DFT results

| formula | space group | case | theory | remark | volume [Å³/atom] | experiment |
|---|---|---|---|---|---|---|
| In2AlGaP2As2 | P2 | - | PET-OMat-S (machine-learned potential) | - | 24.9 | - |
| ZrP$_2$O$_6$F$_2$ | P-3m1 | - | r2SCAN+D3(BJ) | - | 13.4 | - |
| YHf$_2$Al$_4$ | I4/mmm | ε$_{biax}$ = +0.8% in the (001) plane | MACE-MPA-0 (machine-learned potential) | - | 20.0 | - |
| Ti2VMoS8 | Pmm2 | - | r2SCAN+rVV10 | - | 18.6 | - |
| CoVO3F | Cmc21 | - | PBE+U | - | 11.1 | - |
| Ti3Rh | Cmcm | - | LDA | - | 14.7 | - |
| Zr$_2$TiCo$_3$Cu$_6$ | Fmmm | ε$_{biax}$ = +1.6% in the (001) plane | r2SCAN+rVV10 | - | 13.0 | - |
| MoReS$_4$ | P-6m2 | - | rev-vdW-DF2 | - | 17.7 | - |
| orthorhombic calcium zirconate | Pnma | - | HSE | - | 12.9 | volume 12.87 Å³/atom (diffraction) |
| Ni3Fe | Pmmn | -3% biaxial strain in the (001) plane | SevenNet-0 (machine-learned potential) | - | 10.6 | unstrained Ni3Fe (Pm-3m): volume 11.14 Å³/atom (diffraction) |
| TaCoSe5 | Cmcm | +1.5% uniaxial strain along [100] | rVV10 | - | 21.8 | - |
| Al2Br3I3 | P-6 | at 3 GPa | rev-vdW-DF2 | - | 31.1 | - |
| InGa$_3$AsBi$_3$ | Amm2 | - | BEEF-vdW | - | 33.5 | - |
| AlB$_3$N$_4$ | Imm2 | - | GFN1-xTB (tight binding) | doubtful: it relaxed to a cell whose proportions differ from the given one's by over 8% | 11.6 | - |
| Lu3NbO7 | Pnma | - | SOGGA11 | - | 13.1 | - |
| AgCu$_5$ | R32 | - | r²SCAN | - | 12.5 | - |
| cubic NbCo$_2$Sn | - | - | GGA-PBEsol | - | 14.1 | volume 14.56 Å³/atom (diffraction) |
| Re3Pt12Cu | P4/mmm | - | r2SCAN+rVV10 | - | 14.7 | - |
| SnMg$_2$S$_3$ | P3m1 | - | GGA-PBEsol | - | 25.4 | - |
| Ga4Y3N7 | R3m | - | HSE | - | 14.1 | - |
| C$_4$H$_4$Cl$_2$HgN$_2$O | P2$_1$/c | - | HSE06+D3 | - | 13.8 | volume 13.60 Å³/atom (295 K, diffraction) |
| Cd$_4$MgBeSe$_4$Te$_2$ | Pmm2 | at 3 gigapascals | HSE | - | 26.9 | - |
| C$_4$Cl$_3$CoO$_4$Si | R3 | at 1.5 gigapascals | MACE-MPA-0+D3(BJ) (machine-learned potential) | - | 17.2 | - |
| FePd8 | I4/mmm | no spin | r²SCAN | - | 14.5 | - |